Calculated properties

Heusler InCo₂Fe; MACE-MPA-0 (machine-learned potential); mean atomic volume 13 Å3/atom; vs measured: volume = 11.67 Å³/atom (diffraction)
Fe₂CaGe₂O₈ (space group P3̄, trigonal); PBE+U; mean atomic volume 15 Å3/atom
ε-titanium(II) hydride (space group I4/mmm, tetragonal); SevenNet-l3i5 (machine-learned potential); elastic stiffness c44 44.63 GPa; Poisson's ratio νH in the Hill approximation 0.416; polycrystalline longitudinal sound velocity 7.163 km/s; vt (polycrystal) 2.713 km/s; Debye temperature ΘD from the average sound velocity 475.1 K
Pb3Cd3S2Se4 (space group P4mm), -0.8% biaxial strain in the (110) plane; PET-OMat-S (machine-learned potential); mean atomic volume 26 Å3/atom
CdLi₂SiO₄ (space group C222₁, orthorhombic); SCAN (remark: doubtful); direction-averaged hole mass mh (harmonic mean) 2.598 m0
Ga₂In₂SSe₃ (space group P3m1, trigonal), -1% isotropic strain within the (0001) plane; HSE06@PBE; theoretical minimum direct energy gap 1.334 eV
lithium bromide (LiBr), nanosheet; PET-OMat-S (machine-learned potential); mean in-plane stiffness (2D Young's modulus) 11.57 N/m
YNi2B2C (space group I4/mmm), -2% uniaxial strain along [001]; DFT (PBE); mean atomic volume 11 Å3/atom